Calculated properties

[LDA+SOC] AlPSSn (No. 156): directional harmonic mean hole mass ⟨1/mh*⟩⁻¹ = 0.431 m₀
[N12] O₃PdTe (No. 11): directional harmonic mean hole mass ⟨1/mh*⟩⁻¹ = 1.616 m₀, median photon energy hν for optical transitions = 4.475 eV
[HLE17] AlB₃N₄ (No. 8): directional harmonic mean hole mass ⟨1/mh*⟩⁻¹ = 1.869 m₀
[r2SCAN meta-GGA] CaCu₂Se₂ (No. 164): directional harmonic mean hole mass ⟨1/mh*⟩⁻¹ = 0.331 m₀
[HSE06 hybrid DFT] ordered SrZr₀.₅Hf₀.₅O₃ (No. 12) (remark: doubtful): directional harmonic mean hole mass ⟨1/mh*⟩⁻¹ = 2.062 m₀
[TASK] AsF3 (P63/mmc): directional harmonic mean hole mass ⟨1/mh*⟩⁻¹ = 1.343 m₀
[r2SCAN meta-GGA] P₂S₆SbTl (No. 4) (remark: doubtful): directional harmonic mean hole mass ⟨1/mh*⟩⁻¹ = 1.852 m₀
[DFT-LDA] COSe (R3m), on the lattice of COS: directional harmonic mean hole mass ⟨1/mh*⟩⁻¹ = 1.731 m₀, GH = 10.69 GPa, E_Hill = 27.69 GPa, C11 = 29.02 GPa, C12 = 14.14 GPa
[r2SCAN meta-GGA] AgC₂KN₂ (No. 166): directional harmonic mean hole mass ⟨1/mh*⟩⁻¹ = 2.714 m₀
[DFT (PBEsol)] ordered PbS₀.₅Se₀.₂₅Te₀.₂₅ (No. 166), R3̄m-type order, 20% pairs of dissimilar atoms (remark: doubtful: the gap is so narrow that the bands may be inverted): directional harmonic mean hole mass ⟨1/mh*⟩⁻¹ = 0.116 m₀
[TPSS] CsCl-type SrTe (No. 221), pressurized to 3 GPa: directional harmonic mean hole mass ⟨1/mh*⟩⁻¹ = 0.252 m₀, median photon energy hν for optical transitions = 4.380 eV
[rVV10] C₄H₁₀ (No. 14), pressurized to 1 GPa (remark: doubtful): directional harmonic mean hole mass ⟨1/mh*⟩⁻¹ = 3.845 m₀
[WC] BaCa2Sc4O9 (R-3m): directional harmonic mean hole mass ⟨1/mh*⟩⁻¹ = 1.357 m₀
[rVV10] C₆H₈N₃S₅Re (No. 2): directional harmonic mean hole mass ⟨1/mh*⟩⁻¹ = 3.008 m₀, GH = 4.77 GPa, E_Hill = 12.90 GPa, Voigt-Reuss-Hill Poisson ratio ν_VRH = 0.353
[DFT-LDA] Rb3Nb2S11 (C2/c) (remark: doubtful): directional harmonic mean hole mass ⟨1/mh*⟩⁻¹ = 7.533 m₀
[DFT (PBEsol)] langasite-type Ga₅La₃O₁₄Sn: directional harmonic mean hole mass ⟨1/mh*⟩⁻¹ = 3.266 m₀
[HSE06+D3(BJ)] C₄F₆I₂Te (No. 15) (remark: doubtful): directional harmonic mean hole mass ⟨1/mh*⟩⁻¹ = 3.854 m₀
[DFT (PBEsol)] MgZn7O8 (Cm), +0.8% biaxial strain in the (100) plane: directional harmonic mean hole mass ⟨1/mh*⟩⁻¹ = 0.568 m₀, E_strained − E_unstrained = 0.736 meV per atom, average in-plane normal stress (+ tensile, − compressive) = 1.359 GPa
[r2SCAN meta-GGA] KGaSe2 (I-42d), on the lattice of KInSe2: directional harmonic mean hole mass ⟨1/mh*⟩⁻¹ = 0.705 m₀
[r2SCAN meta-GGA] InBiSi2O7 (C2) (remark: doubtful): directional harmonic mean hole mass ⟨1/mh*⟩⁻¹ = 1.302 m₀
[SOGGA11] wurtzite ZnSe (P63mc), +1.5% uniaxial strain along [11-20]: directional harmonic mean hole mass ⟨1/mh*⟩⁻¹ = 0.312 m₀, E_strained − E_unstrained = 0.906 meV per atom, uniaxial stress (+ tensile, − compressive) = 0.967 GPa; vs experiment: unstrained ZnSe (F-43m): hole mass 0.6 m_e (density-of-states)
[r2SCAN meta-GGA] Bi₂Cu₃K₂Rb (No. 166): directional harmonic mean hole mass ⟨1/mh*⟩⁻¹ = 0.568 m₀, GH = 10.82 GPa, E_Hill = 27.53 GPa, C11 = 33.33 GPa, C12 = 12.95 GPa
[r²SCAN+rVV10] NiPS3 (C2/m), +2% uniaxial strain along [100]: directional harmonic mean hole mass ⟨1/mh*⟩⁻¹ = 0.973 m₀, largest on-site spin moment = 1.365 Bohr magnetons, E_strained − E_unstrained = 3.087 meV per atom, uniaxial stress (+ tensile, − compressive) = 2.748 GPa; vs experiment: unstrained NiPS3 (monoclinic layered honeycomb, C2/m): ordered moment 1.05 μB (for Ni, quoted from earlier experiment)
[r2SCAN meta-GGA] ordered Sn₀.₅Si₀.₅O₂ (No. 149), +1.5% (0001) biaxial strain (remark: doubtful): directional harmonic mean hole mass ⟨1/mh*⟩⁻¹ = 2.304 m₀
[DFT (PBEsol)] Ruddlesden-Popper O₄Sr₂Ti, (001) in-plane biaxial strain of +1.5%, no out-of-plane cell relaxation: directional harmonic mean hole mass ⟨1/mh*⟩⁻¹ = 1.480 m₀, E_strained − E_unstrained = 5.488 meV per atom, average in-plane normal stress (+ tensile, − compressive) = 4.503 GPa
[r²SCAN+D4+SOC] C₂N₂SeTe₂ (No. 62), pressurized to 1 GPa: directional harmonic mean hole mass ⟨1/mh*⟩⁻¹ = 0.666 m₀
[mTASK] As₃B₇Sb₄ (No. 146), -3.6% (0001) biaxial strain: directional harmonic mean hole mass ⟨1/mh*⟩⁻¹ = 0.196 m₀
[LAK] HLiTe (No. 26), +1.5% (100) biaxial strain: directional harmonic mean hole mass ⟨1/mh*⟩⁻¹ = 0.625 m₀
[WC] Be₄Te₅Zn (No. 119): directional harmonic mean hole mass ⟨1/mh*⟩⁻¹ = 0.288 m₀
[DFT (PBEsol)] CaCdHP (No. 186), -1% (0001) biaxial strain: directional harmonic mean hole mass ⟨1/mh*⟩⁻¹ = 0.519 m₀, E_strained − E_unstrained = 1.532 meV per atom, average in-plane normal stress (+ tensile, − compressive) = -1.285 GPa
[r²SCAN+D3(BJ)] CS₁₄ (No. 166), pressurized to 0.5 GPa: directional harmonic mean hole mass ⟨1/mh*⟩⁻¹ = 2.459 m₀
[DFT-LDA] hexachlorobenzene (C₆Cl₆), +0.5% (100) biaxial strain (remark: doubtful): directional harmonic mean hole mass ⟨1/mh*⟩⁻¹ = 3.521 m₀